Computed values

DFT (r2SCAN) run on KMn₂Br₇ (Cmmm, #65) (remark: not the ground state) finished: E_f = -1.19 eV per atom
BEEF-vdW run on YGa (Cmcm, #63) finished: E_f = -0.65 eV per atom [experiment: formation enthalpy -140 kJ/mol (powder, high-temperature direct synthesis calorimetry)]
MACE-MPA-0 (machine-learned potential) run on MgSnCl₆ (P312, #149) finished: E_f = -1.31 eV per atom
HSE06+D3(BJ) run on Mo₂W₂S₅Te₃ (P3m1, #156) finished: E_f = -0.69 eV per atom